{"formula": "tetragonal Rh₂VGe", "sg": "No. 139", "xc": "GGA-PBE", "crystal density [g/cm³]": 9.83, "decomposition energy ΔEd (compound minus competing phases) [meV atom⁻¹]": -10, "E_coh [eV/atom]": 5.62, "DOS at the Fermi level [per eV per atom]": 0.85}
{"formula": "tetragonal CsCoP", "sg": "No. 129", "xc": "r2SCAN+rVV10", "cell volume per atom [Å³/atom]": 29.1}
{"formula": "monoclinic KAuF₄", "sg": "No. 12", "xc": "r²SCAN", "cell volume per atom [Å³/atom]": 17.7, "lab value": "KAuF4 (I4/mcm): volume 17.01 Å³/atom (diffraction)"}
{"formula": "In2Ti2O5", "sg": "C2/m", "xc": "HSE06", "calculated bandgap energy [eV]": 0.81}
{"formula": "ThCl2F2", "sg": "Cmcm", "xc": "r2SCAN+rVV10", "cell volume per atom [Å³/atom]": 19.1}
{"formula": "hexagonal LaPdSb", "sg": "No. 194", "xc": "r²SCAN", "heat of formation [eV/atom]": -1.27}
{"formula": "tetragonal CaUF₆", "sg": "No. 84", "xc": "r2SCAN+U", "remark": "the magnetic order is undecided", "maximum local magnetic moment [μ_B]": 1.66, "μ_0M_s [T]": 0.00, "energy by which FM order is favored over the best competing order [meV per magnetic atom]": 0.0}
{"formula": "monoclinic AgCrO₂", "sg": "No. 12", "xc": "GGA-PBEsol", "maximum local magnetic moment [μ_B]": 2.23, "μ_0M_s [T]": 0.00, "energy by which FM order is favored over the best competing order [meV per magnetic atom]": -59}